Computed values

Ag<sub>2</sub>HgGeTeS<sub>3</sub> (space group P1) was studied in DFT-HSE06, where its calculated minimum direct energy gap equals 1.45 eV. CuP2 (space group P21/c) was studied in an optimally tuned hybrid with spin-orbit coupling, where its calculated band gap E<sub>g</sub> equals 1.40 eV. As measured, it has a band gap of 1.51 eV (optical absorption edge at room temperature).